r²SCAN+rVV10 gives tetragonal MgZnSi₂P₄ (I4̄) a volume of 20 Å³/atom. r2SCAN predicts that hexagonal Mg₁₅Al (P6̄m2) has a volume of 22 Å³/atom. B3LYP predicts that cubic Mg₂₆SnSe₂₇ (Fm3̄m) has a volume of 21 Å³/atom. r2SCAN gives orthorhombic Ag₇CoCr₈Zr₈S₃₂ (Fmm2) a volume of 20 Å³/atom. r²SCAN+rVV10 gives mitrofanovite Pt₃Te₄ (R3̄m) a volume of 24 Å³/atom. Measurements on it find a volume of 23.21 Å³/atom (diffraction). r2SCAN gives monoclinic KLiTiO₃ (C2/c) a volume of 13 Å³/atom. r2SCAN predicts that orthorhombic TiSnO₄ (Cmmm) has a volume of 11 Å³/atom. r2SCAN predicts that orthorhombic Sc₂W₃O₁₂ (Pbcn) has a volume of 18 Å³/atom. Measurements on it find a volume of 18.17 Å³/atom (250 K, diffraction). r2SCAN gives Hf15Ti16CoAl16 (P-3m1) a volume of 18 Å³/atom. r2SCAN predicts that cubic La₃In₅O₁₂ (Ia3̄d) has a volume of 15 Å³/atom. r²SCAN+rVV10 predicts that tetragonal RuGa₃ (P4₂/mnm) has a volume of 17 Å³/atom. Experimentally, it has a volume of 17.56 Å³/atom (diffraction). r²SCANh predicts that monoclinic Ga₂₄HfSi₅O₄₈ (P2/m) has a volume of 11 Å³/atom. r2SCAN gives BaSr2PbF8 (R-3m) a volume of 17 Å³/atom. r²SCAN+rVV10 predicts that monoclinic Ba₃SbP (P2₁/c) has a volume of 40 Å³/atom. r2SCAN predicts that orthorhombic K₂NiAs₂ (Cmcm) has a volume of 26 Å³/atom. As measured, K2NiAs2 (Cmcm) has a volume of 26.32 Å³/atom (diffraction). r2SCAN gives monoclinic Hf₃BTe₃ (P2₁/m) a volume of 23 Å³/atom. r²SCAN+rVV10 predicts that orthorhombic TbCoO₃ (Pnma) has a volume of 10 Å³/atom. Measurements on it find a volume of 10.42 Å³/atom (diffraction). r2SCAN predicts that cubic ScB₁₂ has a volume of 8 Å³/atom. Measurements on it find a volume of 7.80 Å³/atom (diffraction). r2SCAN predicts that hexagonal PrPdSn (P6̄2m) has a volume of 23 Å³/atom. In experiments on PrPdSn (Pnma), the volume is 23.26 Å³/atom (diffraction). SCAN gives tetragonal GeSiS₄ (I4̄) a volume of 23 Å³/atom. r2SCAN predicts that orthorhombic NaNbO₃ (Pna2₁) has a volume of 12 Å³/atom. Experimentally, NaNbO3 (Pbcm) has a volume of 11.88 Å³/atom (diffraction). r2SCAN gives TiNbOs (Cmcm) a volume of 16 Å³/atom. r²SCAN+rVV10 gives tetragonal Ce₂CoSb₄ (P4̄m2) a volume of 26 Å³/atom. r2SCAN predicts that monoclinic HfTa₅C₅ (C2/m) has a volume of 12 Å³/atom.